RS-DDH gives InGaAl4P6 (P3m1) a calculated widest gap near the Fermi level of 1.851 eV and a calculated gap between filled and empty levels of 1.851 eV.
HSE06 gives H at the O position in YAuOSe (Cmme) (1 in every 8 substituted) a calculated widest gap near the Fermi level of 1.092 eV and a calculated gap between filled and empty levels of 0.000 eV.
DD-r²SCANH predicts that a neutral He interstitial in CaAlSiN3 (P2_1) (calculated in a cell of 36 atoms) has a calculated widest gap near the Fermi level of 5.682 eV and a calculated gap between filled and empty levels of 5.682 eV. As measured, undoped CaAlSiN3 (orthorhombic, Cmc21) has a band gap of 4.91 eV.
HSE06 gives a neutral Ga vacancy defect (site 1 of 2) in Ga2Al3BAs6 (Pm) (calculated in a cell of 24 atoms) (remark: doubtful: the cell, or its vacuum, may be too small for this result) a calculated widest gap near the Fermi level of 1.396 eV.
HSE06 predicts that Cu at the In position in corundum-type In2S3 (1 in every 12 substituted) (remark: doubtful) has a calculated widest gap near the Fermi level of 0.873 eV. In the lab, undoped In2S3 (β, I41/amd) shows a band gap of 2.0 eV.
HISS predicts that Zr substituting for Sc in a sheet of ScSe2 (1 in 12) has a calculated widest gap near the Fermi level of 1.843 eV, a calculated gap between filled and empty levels of 1.843 eV, a net spin moment of the cell of 1 μB and a largest spin moment on one atom of 0.378 μB.
HSE06 predicts that Ge at the Ni position in Ba3NiO4 (R-3c) (1 in every 4 substituted) has a calculated widest gap near the Fermi level of 2.800 eV, a calculated gap between filled and empty levels of 2.800 eV, a net spin moment of the cell of 6 μB and a largest spin moment on one atom of 1.530 μB.
HSE06 predicts that Bi at the Sn position in CdSnO3 (P2_1/m) (1 in every 6 substituted) (remark: doubtful) has a calculated widest gap near the Fermi level of 0.656 eV. As measured, undoped CdSnO3 (Pnma) has a band gap of 3.0 eV (powder).
PBE0 gives BeCdO2 (I-42d) a calculated widest gap near the Fermi level of 3.662 eV and a calculated gap between filled and empty levels of 3.662 eV.
BLYP predicts that Cu2CdSnTe4 (I-42m) has a calculated widest gap near the Fermi level of 0.428 eV and a calculated gap between filled and empty levels of 0.000 eV.
PBE0 predicts that CoZnSnO4 (Imma) has a calculated widest gap near the Fermi level of 2.913 eV, a calculated gap between filled and empty levels of 2.913 eV and a largest spin moment on one atom of 2.686 μB.
r2SCAN gives Cd3Zn2S2Te3 (Imm2) a calculated widest gap near the Fermi level of 1.130 eV and a calculated gap between filled and empty levels of 1.130 eV.
r2SCAN predicts that a neutral Zr-on-vanadium antisite defect in ZrVF6 (I4/mmm) (calculated in a cell of 32 atoms) has a calculated widest gap near the Fermi level of 0.770 eV and a calculated gap between filled and empty levels of 0.000 eV.
r2SCAN predicts that P at the Se position in Cd3HgSe2Te2 (Cmm2) (1 in every 8 substituted) has a calculated widest gap near the Fermi level of 0.520 eV and a calculated gap between filled and empty levels of 0.000 eV.
r²SCAN+rVV10 gives Pb at the Sr position in BaSrNCl (R3m) (1 in every 7 substituted) a calculated widest gap near the Fermi level of 1.758 eV and a calculated gap between filled and empty levels of 1.758 eV.
r²SCANh gives zircon-type YVO4 a calculated widest gap near the Fermi level of 4.261 eV and a calculated gap between filled and empty levels of 4.261 eV. As measured, it has a band gap of 3.78 eV (optical absorption).
HSE06 predicts that Lu at the Bi position in GeBi2Te4 (R-3m) (1 in every 8 substituted) has a calculated widest gap near the Fermi level of 1.166 eV and a calculated gap between filled and empty levels of 1.166 eV. Measurements on undoped GeBi2Te4 (R-3m) find a band gap of 0.18 eV.
HSE06 gives In at the Al position in ordered Ga0.75Al0.25N (Fmm2) (1 in every 4 substituted) a calculated widest gap near the Fermi level of 3.157 eV and a calculated gap between filled and empty levels of 3.157 eV. As measured, Ga0.75Al0.25N (alloy, amorphous) has an optical gap of 4.1 eV (film, from transmission cutoff near 300 nm, UV-visible transmission).
HISS predicts that HfVSi2O7 (C2) has a calculated widest gap near the Fermi level of 4.461 eV, a calculated gap between filled and empty levels of 4.461 eV and a largest spin moment on one atom of 2.460 μB.
HSE12s gives Cu2HgSiS3Te (Cm) a calculated widest gap near the Fermi level of 1.363 eV and a calculated gap between filled and empty levels of 1.363 eV.
TM gives Pt at the Ta position in wolframite-type InTaO4 (1 in every 4 substituted) a calculated widest gap near the Fermi level of 1.965 eV and a calculated gap between filled and empty levels of 0.248 eV.
optB86b-vdW gives a neutral S vacancy (site 1 of 4) in CdZn3S4 (Cm) (32-atom cell) a calculated widest gap near the Fermi level of 1.391 eV and a calculated gap between filled and empty levels of 1.391 eV. Measurements on Cd0.25Zn0.75S (alloy, P63mc) find a band gap of 3.2 eV (film, optical absorption).
PBE0-1/3 gives HfPt4S4Se6 (C2/m) a calculated widest gap near the Fermi level of 1.794 eV and a calculated gap between filled and empty levels of 1.794 eV.
HSE06 predicts that Cl at the N position in cubic Cu3N (1 in every 8 substituted) has a calculated widest gap near the Fermi level of 1.035 eV and a calculated gap between filled and empty levels of 1.035 eV. When undoped Cu3N (Pm-3m) is measured, the band gap is 1.75 eV.
PBEsol predicts that a neutral Si self-interstitial in α-cristobalite SiO2 (calculated in a cell of 24 atoms) has a calculated widest gap near the Fermi level of 2.450 eV and a calculated gap between filled and empty levels of 1.476 eV. In experiments on undoped SiO2 (quartz, P3121), the band gap is 9.0 eV (approximate).
DD-PBE0 predicts that Ru substituting for Ag in AgNCO (P21/m) (1 in 8) has a calculated widest gap near the Fermi level of 3.428 eV, a calculated gap between filled and empty levels of 3.428 eV, a net spin moment of the cell of 3 μB and a largest spin moment on one atom of 2.131 μB.
HSE06 predicts that a neutral Li self-interstitial in Li4Sr3Si2N6 (C2/m) (calculated in a cell of 45 atoms) has a calculated widest gap near the Fermi level of 2.988 eV and a calculated gap between filled and empty levels of 0.000 eV.
Hartree-Fock gives Re at the Zr position in BaZrO3 (I4/mcm) (1 in every 6 substituted) (remark: doubtful) a calculated widest gap near the Fermi level of 11.36 eV. In the lab, undoped BaZrO3 (Pm-3m) shows a band gap of 4.97 eV (powder, 295 K, diffuse reflectance).
SOGGA predicts that LaFAt2 (R3m) has a calculated widest gap near the Fermi level of 1.993 eV and a calculated gap between filled and empty levels of 1.993 eV.
r²SCANh predicts that Ga at the Sc position in ScInF4 (P-1) (1 in every 6 substituted) has a calculated widest gap near the Fermi level of 3.573 eV and a calculated gap between filled and empty levels of 3.573 eV.
optB88-vdW gives Br substituting for S (site 6 of 7) in W4S7Te (Pm) (1 in 28) a calculated widest gap near the Fermi level of 0.668 eV and a calculated gap between filled and empty levels of 0.000 eV.
DD-PBE0 predicts that a neutral N vacancy defect (next to 1 Al, 2 Ga and 1 In) in InGa3Al2N6 (P2) (calculated in a cell of 24 atoms) has a calculated widest gap near the Fermi level of 2.032 eV and a calculated gap between filled and empty levels of 0.000 eV.